First-principles data

Pt (space group Fm3̄m)
functional: DFT-PBEsol
shear modulus of a randomly oriented polycrystal: 63.0 GPa
effective isotropic Young modulus Y: 176 GPa
Poisson's ratio of a randomly oriented polycrystal: 0.398
single-crystal elastic constant C11: 356 GPa
single-crystal elastic constant C12: 254 GPa
single-crystal elastic constant C13: 254 GPa
experiment: shear modulus 61 GPa (fcc), Young's modulus 172 GPa (in tension), Poisson's ratio 0.39, C11 346.7 GPa (cubic, single crystal), C12 250.7 GPa (single crystal, 300 K)

ErBiW₂O₉ (space group Pnma)
functional: DFT-r2SCAN
lattice parameter along the a axis: 31.866 Å
cell length b: 5.627 Å
cell length c: 3.935 Å
experiment: a = 32.112, b = 5.64, c = 3.958 Å (293 K, diffraction, on the paper's own axes)

thorianite (ThO₂)
functional: DFT-HSE06
lattice parameter along the a axis: 5.580 Å
experiment: a = 5.57 Å (fluorite type)

honeycomb Na₂IrO₃
functional: HSE06+D3
remark: the highest of several in any direction
zone-centre longitudinal optic mode frequency: 645 cm⁻¹

η-TiNi₃ (space group P6₃/mmc)
functional: PBE+D3
shear modulus of a randomly oriented polycrystal: 111 GPa
effective isotropic Young modulus Y: 283 GPa
Poisson's ratio of a randomly oriented polycrystal: 0.278
single-crystal elastic constant C11: 373 GPa
single-crystal elastic constant C12: 144 GPa
single-crystal elastic constant C13: 118 GPa

SrAl2O4 (space group P21)
functional: rVV10
average volume per atom: 14 Å3/atom
experiment: volume 13.71 Å³/atom (diffraction)

monoclinic GeP
functional: PBE+D3
ΔE_f: 0.0 eV/atom
experiment: formation enthalpy -21 kJ/mol (298.15 K)

AlSb (space group F-43m)
functional: revPBE
static dielectric constant κ: 13
experiment: static permittivity 11 (300 K)

BaMn₂As₂ (space group I4/mmm)
functional: optB86b-vdW
spin magnetic moment of Mn: 3.28 μ_B
experiment: ordered moment 3.9 μB (ThCr2Si2 type, for Mn)

TbScO3 (space group Pnma)
functional: BEEF-vdW
ΔE_f: -3.6 eV/atom

spinel Co₃O₄
functional: HSE06+D3
remark: D3 may have made this false; without LO-TO splitting
highest phonon wavenumber at q = 0 (without LO–TO splitting): 756 cm⁻¹
experiment: highest zone-centre phonon 694 cm⁻¹ (spinel, powder, Raman spectroscopy)

calcite-type GaBO₃
functional: AM05
lattice parameter along the a axis: 4.589 Å
cell length c: 14.232 Å
experiment: a = 4.571, c = 14.192 Å (single crystal, 293 K, single-crystal X-ray diffraction)

CuH (space group P6₃mc)
functional: RPBE
bulk elastic modulus: 98 GPa
experiment: bulk modulus 72.5 GPa (298 K, DAC XRD compression)

AgPd(IO₃)₃ (space group P1̄)
functional: PBE0
lattice parameter along the a axis: 7.577 Å
cell length b: 8.346 Å
cell length c: 8.422 Å
α: 63.82 degrees
unit-cell angle β: 78.13 degrees
unit cell angle ∠(a, b): 83.54 degrees

Sc₅Ga₃ (space group P6₃/mcm)
functional: PET-OMATPES (a learned potential that was trained on r2SCAN), at its own relaxed structure and not DFT's
average volume per atom: 21 Å3/atom

CsBa₂SnS₄Cl (space group P2₁/c)
functional: DFT-HSE06
calculated bandgap: 3.8 eV
experiment: CsBa2SnS4Cl (α, monoclinic): band gap 2.6 eV

EuIr₂Si₂ (space group I4/mmm)
functional: DFT-r2SCAN
ΔE_f: -1.1 eV/atom

Na3Si17 (space group Fd-3m)
functional: PBE+D3
lattice parameter along the a axis: 14.633 Å
experiment: a = 14.717 Å (single crystal, X-ray diffraction from)

CeRhIn₅ (space group P4/mmm)
functional: r2SCAN+D3
average volume per atom: 23 Å3/atom

shandite-type Co₃Sn₂S₂
functional: MS2
ΔE_f: -0.3 eV/atom

α-Li₂IrO₃
functional: PBE+D3
average volume per atom: 9 Å3/atom

FeB-type TiSi (space group Pnma)
functional: LAK
lattice parameter along the a axis: 6.552 Å
cell length b: 3.639 Å
cell length c: 5.020 Å
experiment: a = 6.55, b = 3.64, c = 4.99 Å (published cell of synthetic TiSi, on the paper's own axes)

LaNi (space group Cmcm)
functional: DFT-r2SCAN
ΔE_f: -0.3 eV/atom
experiment: formation enthalpy -49.6 kJ/mol (CrB type)

FeB-type MnB (space group Pnma)
functional: LAK
spin magnetic moment of Mn: 2.51 μ_B